Simulation summary

With PBEsol, we obtain for trigonal LiCsGeF6 (P312) an electron effective mass of 0.68 electron masses.

Calculations on orthorhombic ZrCu2Cs2Te4 (C222) (-1.5% (001) biaxial strain) with HSE06 yield a lattice constant a of 6.240 Å, a lattice constant b of 15.28 Å, a lattice constant c of 6.393 Å, a density of 5.417 g/cm³, a mean distance to the nearest neighbour of 2.950 Å and a shortest distance from Zr to its first shell of neighbours of 2.721 Å.

With MS1, we obtain for tetragonal ordered Si0.5Ge0.5S2 (I-4) (-2% (100) biaxial strain) an electron effective mass of 0.94 electron masses.

With vdW-DF-cx, we obtain for monoclinic InCrTe4 (P2/m) (uniaxial strain ∥ [010]: -4.5%) a magnetic moment of 0.00 μB per atom.

Measurements on Cu2MgO3 (Pmmn) find a volume of 9.94 Å³/atom (diffraction). Calculations on orthorhombic Cu2MgO3 (Cmmm) with r2SCAN yield a volume of 10.3 Å³ per atom.

With HSE06, we obtain for orthorhombic Zn10PdNi (Imm2) (uniaxial strain ∥ [010]: +2.25%) a volume of 14.1 Å³ per atom.

With r2SCAN, we obtain for rhombohedral MnNiCa3O6 (R-3c) (remark: not the ground state) a computed band gap of 2.23 eV.

With LDA, we obtain for monoclinic Hg2PdK2Cl8 (C2/m) (ε_biax = +3% in the (100) plane, all other strains zero) (remark: doubtful: it relaxed to a cell whose proportions differ from the given one's by over 8%) an electron effective mass of 2.04 electron masses.

Calculations on YNiS3 (Pnma) with PBEsol yield a volume of 16.8 Å³ per atom.

With r2SCAN, we obtain for Fe2Co3PdNi2 (Cmmm) a magnetic moment of 1.64 μB per atom.

With HSEsol, we obtain for Au3InBi (P3m1) a computed band gap of 0.00 eV.

With SOGGA11, we obtain for Mg2PdH4 (I4/mmm) a bulk modulus of 67 GPa.